Calculated properties

ZnMoO4 in P2/c, W substituting for Zn, 1 in 4 by hybrid DFT (HSE06) => theoretical maximum gap around the Fermi energy 1.096 eV, theoretical energy separation between the highest filled and lowest empty states 0.944 eV [measured: undoped ZnMoO4 (P2/c): band gap 3.17 eV (powder, diffuse reflectance)]
ZrPtPd₂ in P4/mmm, no. 123, Ti on the Zr site (TiZr), substitution level 1/8 by DFT (PBEsol) (remark: doubtful: the average over energy may be far from the value at the Fermi level itself, and can even change the other way) => average DOS within approximately ±0.4 eV of the Fermi level 0.476 states/eV per atom
ZrMo₄ in I4/m, no. 87, (100) surface, film thickness 7.2 Å by DFT (PBEsol) => surface energy per unit area 2.8 J/m^2
Co₄Ga₃Al in P4/mmm, no. 123 by DFT (PBEsol) => lattice constant a 2.838 Å, c lattice constant 11.32 Å